DFT results

crystal; space group; case; theory; volume per atom [Å³ per atom]; measured
CaFeO5V; C2/c; -; r²SCAN+U; 12.3; -
Co4Fe9; I4/m; -; r2SCAN meta-GGA; 11.5; -
Ge2S6Te; P21; -; r²SCAN+rVV10; 24.4; -
Cu2O5Sn; C2/c; -; r²SCAN+rVV10; 10.2; -
In2MgN4Si; P21/m; -; r2SCAN meta-GGA; 13.4; -
AuMgNO5; P-1; without spin polarization; r²SCAN+rVV10; 13.7; -
Au2Ir2Te5; R3m; -; r²SCAN+rVV10; 24.0; -
ScTiCN; P4/mmm; -; r2SCAN meta-GGA; 10.8; -
Er2Fe15Mn2; R-3m; -; r2SCAN meta-GGA; 13.8; -
Co3F12Mn; C2/c; -; r²SCAN+U; 12.0; -
Fr2NaBiBr6; Fm-3m; -; HSEsol; 37.1; -
AgIn2SbTe2; I-4m2; -; r²SCAN+rVV10; 33.9; -
bixbyite-type diiron trioxide; -; -; r²SCAN+U; 10.4; Fe2O3 (R-3c): volume = 10.06 Å³/atom (diffraction)
Ca2S4Sn; Cmcm; -; r²SCAN+rVV10; 26.9; -
Mg2N3Nb; P-3m1; -; r2SCAN meta-GGA; 10.8; -
Mn3Fe4Pd; P4mm; -; r2SCAN meta-GGA; 13.3; -
ScSi3; Cmcm; -; r2SCAN meta-GGA; 17.7; -
BaY2TiO6; P63/mcm; -; r2SCAN meta-GGA; 18.0; -
Al3Ga4H4K8MnO20; P1; -; r2SCAN meta-GGA; 14.8; -
C4La2NiPt2Sc; Pm; -; r2SCAN meta-GGA; 16.3; -
C2GaNb4; Cmcm; -; r2SCAN meta-GGA; 13.9; -
MgAl6As4Te4; F-43m; -; HSE06 hybrid DFT; 26.9; -
lanthanum monofluoride; P-3m1; -; r2SCAN meta-GGA; 24.7; -
NbS3V; P-3; -; r²SCAN+rVV10; 17.3; -
YNiCoO4; Pmmn; -; r²SCAN+U; 11.2; -
titanium monoaluminide; Pmma; -; r2SCAN meta-GGA; 16.2; -
La2MnCd2P4; P21/m; -; r2SCAN meta-GGA; 24.1; -
α-argentic fluoride; Pbca; -; r2SCAN meta-GGA; 13.9; volume = 13.80 Å³/atom (diffraction)
AuBr3Cs; I4/mcm; -; r²SCAN+rVV10; 32.9; -
cadmium(II) telluride; -; -; r²SCAN+rVV10; 34.6; volume = 34.01 Å³/atom (diffraction)
Mo3O5; P-1; -; HSE06 hybrid DFT; 12.3; -
Cs2Fe2O9PV; C2/m; -; r²SCAN+U; 16.1; -